First-principles data

formula  space group  case  theory  remark  computed electronic band gap [eV]  experimental value
monoclinic BaSF(100) slab  C2/m, no. 12  5.9 Å thick layer  HSE06 hybrid DFT  -  2.88  bulk BaSF (C2/m): band gap 2.7 eV (optical reflectance)
tetragonal scheelite bismuth vanadium tetraoxide  -  -  vdW-DF3-opt1  -  2.10  -
monoclinic Ga2InP3  C2, no. 5  -  HSE06 hybrid DFT  -  2.14  -
V5Cr  Cmmm  (100) surface, 8.3 Å film  r2SCAN+rVV10  -  0.00  -
HfNiGe2  P21/m  -  HSE06 hybrid DFT  -  0.00  -
SnGe2Si2  C2/m  -  GLLB-SC  -  0.28  -
monoclinic Ta2MnS6  C2/m, no. 12  sheet, layer number N = 1  HSE06+D3(BJ)  -  0.00  -
tetragonal PbFI  P4/nmm, no. 129  sheet, layer count 2  DFT-LDA  -  1.91  -
Cr3Fe3GeAs2  P-62m  (10-10) surface, 15.3 Å film  HISS  -  0.00  -
InGa3AsSb3  Amm2  -  HSE06 hybrid DFT  -  0.53  -
rhombohedral Mn2MgF6(0001) slab  R-3, no. 148  5.1 Å thick layer  HSE12  -  6.17  -
tetragonal YLaSbO2(100) slab  I4mm, no. 107  9.8 Å thick layer  HSE12  -  0.00  -
CuTa  -  (101) film, parent-cubic {221} orientation, thickness of about 10 Å, with replacement of the outermost copper by nickel  DFT (PBEsol)  -  0.00  -
monoclinic Ta2PtTe6  C2/m, no. 12  -  HSE06 hybrid DFT  -  0.00  -
tetragonal SnCd4S5  I4/mmm, no. 139  -  rev-vdW-DF2  -  0.00  -
monoclinic CaKBrI2  P2_1/m, no. 11  -  HSE03  -  4.82  -
hexagonal IrZrAs(10-10) slab  P-62m, no. 189  17.0 Å thick layer  HSE06 hybrid DFT  -  0.00  -
tetragonal ordered ZnSe0.5S0.25Te0.25  I-42m, no. 121  -  PBEsol+D3(BJ)+U  -  1.68  -
tetragonal Al2ZnSiAs4  I-42m, no. 121  -  DFT-LDA  -  1.30  -
orthorhombic ordered Ge2.5Si1.5C(100) slab  Imm2, no. 44  5.4 Å thick layer  DFT-LDA  -  0.00  -
Cd2GeSe4  I-42m  (101) surface, 5.2 Å film  DFT (PBEsol)  -  2.05  -
orthorhombic PtNi3V6  Amm2, no. 38  -  r2SCAN meta-GGA  -  0.00  -
Mg8La  I4/mmm  -  DFT (PBEsol)  -  0.00  -
In2TeS4  I4/m  -  B3LYP  -  2.90  -
hexagonal NiCsI3  P6_3/mmc, no. 194  -  r2SCAN+rVV10  not the ground state  1.12  optical gap 1.47 eV (powder, diffuse reflectance)
hexagonal perovskite barium nickel trioxide  -  -  HISS+SOC  -  3.97  -
hexagonal Ir3YB2  P6/mmm, no. 191  -  DFT-LDA  -  0.00  -
orthorhombic ordered InP0.25As0.75(100) slab  Pmn2_1, no. 31  4.3 Å thick layer  r2SCAN meta-GGA  -  1.91  -
orthorhombic Bi2ZnCaBa(100) slab  Cmc2_1, no. 36  4.8 Å thick layer  HSE06 hybrid DFT  -  1.24  -
triclinic OsCr3S4  P-1, no. 2  -  HSE06 hybrid DFT  doubtful  0.24  -
monoclinic InPdCa4(001) slab  C2/c, no. 15  11.2 Å thick layer  vdW-DF2  -  0.00  -
tetragonal CaTiO3  I4/mcm  -  GW (G0W0 from HSE06)  -  4.37  CaTiO3 (perovskite, Pnma): band gap 3.56 eV